Computed values

We ran PET-MAD-S 1.6 (machine-learned potential) on Ti3TaZn2C2 in P3m1 and found that its GH is 81.46 GPa, its Young's modulus E in the Hill approximation is 205.5 GPa, its C11 is 277.5 GPa, its C12 is 81.06 GPa, its C13 is 89.18 GPa and its C33 is 223.5 GPa.

We ran PBEsol on the Pd-Au-In compound PdAu₆In in I4/mmm and found that its enthalpy of formation is -0.15 eV/atom.

We ran r2SCAN on K2TaNbO6 in Cm and found that its lowest optical-branch frequency at the BZ center (negative for an imaginary mode) is 83.68 cm-1, its mean clamped-ion dielectric constant is 4.887 and its mean long-wavelength refractive index is 2.211. As measured, KTa0.5Nb0.5O3 (alloy) has a refractive index of 2.275 (film, at 488 nm).

We ran PET-OMat-S (machine-learned potential) on the calcium rhodium cobalt phosphide CaRhCoP₂ in I-4m2 (+0.75% (100) biaxial strain) and found that its E(ε) − E(0) is 1.144 meV atom⁻¹ and its avg. in-plane stress (+ = tension) is 1.539 GPa.

When ordered Ba₀.₅Sr₀.₅Zr₀.₅Ti₀.₅O₃ in F-43m (uniaxial ε_[001] = +4.5%, ε⊥ = 0) is calculated with r2SCAN (remark: doubtful), the hole effective mass (harmonic mean over directions) is 1.308 mₑ.

We ran HSE06+D3 on YbOCl in R-3m (-3% [11-20] uniaxial strain) and found that its electron band mass is 1.15 mₑ.

When alpha-cristobalite SiO2 in P41212 is calculated with rev-vdW-DF2, the C33 is 42.10 GPa, the C44 is 65.55 GPa, the VRH Poisson's ratio is -0.051, the polycrystalline longitudinal sound velocity is 5.608 km s⁻¹, the S-wave velocity of the polycrystalline material is 4.061 km s⁻¹ and the θD from elastic constants is 548.0 K. As measured, it has a C33 of 42.4 GPa (single crystal, Brillouin scattering), a C44 of 67.2 GPa (Brillouin scattering), a Poisson's ratio of -0.166 (α-cristobalite, 298 K, isotropic aggregate average from single-crystal elastic constants) and a Debye temperature of 475 K (α-cristobalite, calorimetric, low-temperature limit, approximate). As measured, SiO2 (amorphous) has a longitudinal speed of sound of 5.96 km/s (typical value for silica optical fibre). As measured, SiO2 (amorphous, fused silica) has a transverse speed of sound of 3763 m/s.

When the cesium niobium bromide Cs₂NbBr₆ in C2/m is calculated with r2SCAN, the crystal density is 4.359 g/cm^3, the mean nearest-neighbor separation is 2.861 Å, the lattice constant a is 13.29 Å, the lattice constant b is 7.670 Å, the c-axis lattice parameter is 7.673 Å and the conventional-cell β is 125.3 °.